DFT results

r2SCAN meta-GGA gives YCo4Cu [P-6m2] a formation energy per atom of -0.04 eV/atom.
HSE06+D3 predicts that EuB2O3F2 [P31m, #157] has a net spin moment of 0.88 Bohr magnetons per atom.
HSE06 hybrid DFT gives Pb2WO5 [C2/c, #15] a calculated energy gap of 2.97 eV. As measured, it has a band gap of 3.4 eV (powder, UV/Vis reflectance edge).
r²SCAN+U gives CaFeTc2O6 [P4_2/nmc, #137] a net spin moment of 0.00 Bohr magnetons per atom.
r2SCAN meta-GGA predicts that Sc3NiAl5 [Imma, #74] has a net spin moment of 0.00 Bohr magnetons per atom.
r2SCAN meta-GGA predicts that Lu2In [Pnma] has a formation energy per atom of -0.41 eV/atom.
r²SCAN+rVV10 predicts that Mn2CrI6 [C2/m, #12] has a formation energy per atom of -0.73 eV/atom.
r²SCAN+rVV10 predicts that Tl3OBr [P63/mmc] has a net spin moment of 0.00 Bohr magnetons per atom.